First-principles data

crystal; symmetry; system; functional; remark; result; expt.
Ga5InSe4S2; #8; (100)-plane biaxial strain: +2.4%; PBE+D3(BJ); -; cell volume per atom 24.8 Å^3/atom; -
CuIn; R-3m; on the lattice of AuIn; DFT (PBEsol); -; calculated band gap 0.00 eV; -
t-HfO2; -; -; PW91; -; cell volume per atom 11.2 Å^3/atom; HfO2 (P21/c): volume = 11.53 Å³/atom (diffraction)
Co-Ag-Ga compound CoAgGa2; #38; -; DFT-LDA; -; "N(E) within ~0.2 eV of EF 0.492 states/eV per atom; average Fermi velocity 5.359 10⁵ m/s"; -
zirconium tantalum germanide (ZrTaGe2); #25; [010] axis strained uniaxially by -1.6%; DFT (PBEsol); -; cell volume per atom 17.6 Å^3/atom; -
LiCoHfO4; Imma; -; PBE+U; -; cell volume per atom 11.0 Å^3/atom; -
Co-Pt-Fe compound CoPt2Fe; #47; -; MACE-MPA-0 (machine-learned potential); -; "VRH shear modulus G 95.42 GPa; isotropic Young's modulus in the Voigt–Reuss–Hill (VRH) scheme 249.3 GPa; νH 0.306; polycrystalline P-wave velocity 4.749 km/s; vt (polycrystal) 2.509 km/s; elastic Debye temperature θD 347.9 K"; -
willemite-II Si3N4; -; -; DFT (PBE); without LO-TO splitting; highest-frequency Γ mode without LO–TO splitting 906 1/cm; Si3N4 (P63/m): highest zone-centre phonon = 1047 cm⁻¹ (Raman)
K3Ca2SbO6; Fddd; -; MACE-MPA-0+D3(BJ) (machine-learned potential); without LO-TO splitting; highest-frequency Γ mode without LO–TO splitting 581 1/cm; -
strontium zinc silicide (SrZn2Si2); #44; -; PET-MAD-S 1.6 (machine-learned potential); -; cell volume per atom 19.0 Å^3/atom; -
Ga2CS; #160; [0001] axis strained uniaxially by +2%; MACE-MPA-0 (machine-learned potential); -; "energy relative to the unstrained structure 2.405 meV atom⁻¹; σ (uniaxial, tension positive) 2.324 GPa"; -
pyrochlore Mn2Y2O7; -; -; vdW-DF-cx; -; net magnetization 0.55 μ_B/atom; saturation moment per atom = 0.4818 μB (powder, 5 K, magnetization versus field)